Computed values

TaIr (P4/mmm) by TPSS => atomic volume 15.9 Å^3/atom [lab value: TaIr (Pmma): volume 15.47 Å³/atom (diffraction)]
orthorhombic UCo<sub>2</sub>Ni<sub>2</sub>Sn (#44), 1/1 SL by OFR2 => atomic volume 13.6 Å^3/atom
orthorhombic MoPt<sub>2</sub> (#71) by EAM (force field) => atomic volume 15.4 Å^3/atom [lab value: volume 15.06 Å³/atom (diffraction)]
MgGeAs2 (I-42d) by PET-MAD-S 1.6 (machine-learned potential) => atomic volume 24.8 Å^3/atom
orthorhombic ScNiGa (#74) by HISS => atomic volume 15.0 Å^3/atom
KSbSTe (P21/m) by MACE-MPA-0 (machine-learned potential) => atomic volume 32.1 Å^3/atom
cubic zirconium carbide by DFT-r2SCAN => atomic volume 13.1 Å^3/atom [lab value: volume 12.98 Å³/atom (298 K, diffraction)]
hexagonal YGe<sub>2</sub> (#191) by r2SCAN+D3(BJ)+SOC => atomic volume 21.1 Å^3/atom